First-principles data

1. EuIrGe3 (I4mm, #107): revPBE lattice constant a 4.484 Å, lattice constant c 10.195 Å [measured: a = 4.43, c = 10.041 Å (tetragonal BaNiSn3-type, powder XRD)]
2. In2Te3 (Imm2, #44): r²SCAN+D4 volume 36.5 Å³ per atom [measured: In2Te3 (F-43m): volume = 35.18 Å³/atom (diffraction)]